Calculated properties

Formula	Symmetry	Case	Functional	Remark	Result	experiment
POCl3	Pmn21	-	r2SCAN+D3(BJ)	-	me* 1.56 m_0	-
Al5PtNi2	#139	-	HSEsol	-	average volume per atom 13.0 Å³/atom	-
Ge	#223	-	LDA	doubtful: the k-mesh, or the interpolation on it, may be too coarse	electronic density of states near the Fermi level (within about 0.2 eV) 0.494 states/eV per atom	-
Hf2GaC	#160	under an applied pressure of 8 GPa	r²SCAN	-	average volume per atom 15.5 Å³/atom	-
CuAlF6	P-3	-2.4% biaxial strain in the (0001) plane	SCAN+rVV10	-	largest atomic spin magnetic moment 1.131 μB	-
CaVAsO6	#149	-	r²SCAN	-	ΔEf -2.36 eV/atom	-
AuSn4InSb4	P2	-	r²SCAN	-	electronic density of states near the Fermi level (within about 0.2 eV) 0.467 states/eV per atom	-
CePt4In	F-43m	+2% biaxial strain in the (001) plane, other dimensions held	PET-OMat-S (machine-learned potential)	-	strain energy 14.68 meV atom⁻¹; average in-plane stress (tensile positive) 5.923 GPa	-
Zn6STe5	#156	(10-10) in-plane biaxial strain of -3%	GGA-PBEsol	-	average volume per atom 25.6 Å³/atom	-
B3NP2	P3m1	-	GGA-PBEsol	-	transverse elastic wave velocity in the polycrystal 7.056 km/s; elastic Debye temperature θD 1086 K	-
MnFe5GeGa	#38	uniaxially strained by +1.5% along [010], zero transverse strain	GGA-PBEsol	-	calculated band gap Eg 0.00 eV	-
CdSe	R-3m	-	MVS	-	me* 0.21 m_0	CdSe (phase not stated): electron mass = 0.13 m_e (4 K)
Sc3Ru2Ga	P4/mmm	-	LDA	doubtful: it includes the strain energy of another functional's geometry	ΔEf -0.63 eV/atom	-
HfTa4MoSi4	#83	-	r²SCAN	-	ΔEf -0.57 eV/atom	-
Hf4NiGaN2	#187	-	LDA	-	electronic density of states near the Fermi level (within about 0.2 eV) 0.607 states/eV per atom	-
PbHgSe2	#122	-	r²SCAN	-	hole effective mass (harmonic mean over directions) 0.930 m_0	-
ordered Sn0.125Si0.875	#121	-	LDA	without LO-TO splitting	highest phonon wavenumber at q = 0 (without LO–TO splitting) 509 cm^-1	-
InAl4Sb2As3	I-4m2	-	HSE	-	elastic modulus C13 46.50 GPa; elastic modulus C33 96.54 GPa; elastic modulus C44 45.98 GPa; isotropic Poisson ratio (VRH) 0.260; empirically estimated Vickers hardness 5.467 GPa; isotropic aggregate VP 5.073 km/s	-
CoPt2Pd2	I4/mmm	-	EAM (force field)	without LO-TO splitting	highest phonon wavenumber at q = 0 (without LO–TO splitting) 242 cm^-1	-
W2CoPt2Si4	#156	-	SOGGA11	-	average volume per atom 16.1 Å³/atom	-
RbUF6	#148	-	GGA-PBEsol	-	ΔEf -3.39 eV/atom	RbUF6 (C2/m): formation enthalpy = -2720 kJ/mol (298.15 K, solution calorimetry)
stibnite (Sb2S3)	-	uniaxial strain ε = -1.5% along [001]	rev-vdW-DF2	-	average volume per atom 24.1 Å³/atom	unstrained Sb2S3 (Pnma): volume = 24.33 Å³/atom (225 K, diffraction)
Ag2Al	#65	uniaxial strain ε = -0.5% along [010]	r²SCAN	-	average volume per atom 16.4 Å³/atom	-
CaTiSiGeO7	#1	-	vdW-DF2	doubtful: it includes the strain energy of another functional's geometry	ΔEf -2.87 eV/atom	-